Computed values

We ran hybrid DFT (HSE06) on hexagonal CsK$_2$Bi in P6$_3$mc and found that its calculated minimum direct energy gap is 0.55 eV.
We ran hybrid DFT (HSE06) on cubic TiS$_2$ and found that its mean atomic volume is 20 Å^3/atom. As measured, TiS2 (C2/m) has a volume of 39.12 Å³/atom (diffraction).
When monoclinic Cu(NO$_3$)$_2$ in P2$_1$/c (kelvin: 600) is calculated with PBEsol+DMFT on the frontier bands at 600 K, paramagnetic, the paramagnetic gap from DMFT on the frontier bands is 3.4 eV, the long-time local moment m$_z$ (frontier-band DMFT, PM phase) is 1 μB and the instantaneous local moment √⟨m_z²⟩ from DMFT for the frontier bands is 1 μB.
We ran r²SCAN+U on rhombohedral K$_3$Mo$_2$Cl$_9$ in R3 and found that its maximum local moment m$_{max}$ is 2.07 μB, its μ$_{0M}$ is 0.00 T and its magnetic energy difference ΔE = E$_{other}$ − E$_{FM}$ (lowest-energy other order) is -44 meV per magnetic atom.